Computed values

Calculations on the Ta-Cu-In compound TaCu<sub>2</sub>In (Fm-3m) (+1% biaxial strain in the (110) plane) with r2SCAN meta-GGA (remark: without LO-TO splitting) yield a highest zone-center phonon frequency of 185 cm-1.

With r2SCAN meta-GGA, we obtain for Li<sub>2</sub>BeSnS<sub>4</sub> (lithium beryllium tin sulfide) (I-4) (remark: without LO-TO splitting) a highest zone-center phonon frequency of 510 cm-1.

Calculations on ordered MgTe<sub>0.75</sub>S<sub>0.25</sub> (Cm) with PET-OMAD-S (machine-learned potential) (remark: without LO-TO splitting) yield a highest zone-center phonon frequency of 303 cm-1.

With HSE06 hybrid DFT, we obtain for the Ta-Pt compound TaPt<sub>2</sub> (Cmcm) (+1.5% uniaxial strain along [100], other dimensions held) (remark: without LO-TO splitting) a highest zone-center phonon frequency of 177 cm-1.

Measurements on MoP (P-6m2) find a highest zone-centre phonon of 409 cm⁻¹ (single crystal, Raman at room temperature). With DFT (PBEsol), we obtain for WC-type MoP (remark: without LO-TO splitting) a highest zone-center phonon frequency of 412 cm-1.

Calculations on YNiHgGe<sub>2</sub> (yttrium nickel mercury germanide) (I-4m2) (+1.5% biaxial strain in the (001) plane) with HSE06 hybrid DFT (remark: without LO-TO splitting) yield a highest zone-center phonon frequency of 280 cm-1.

Calculations on Nb<sub>10</sub>PbSi (niobium lead silicide) (C2/m) with r2SCAN meta-GGA (remark: without LO-TO splitting) yield a highest zone-center phonon frequency of 286 cm-1.

Calculations on the Sr-La-Zn-In compound SrLaZn<sub>3</sub>In (P3m1) with r2SCAN meta-GGA (remark: without LO-TO splitting) yield a highest zone-center phonon frequency of 175 cm-1.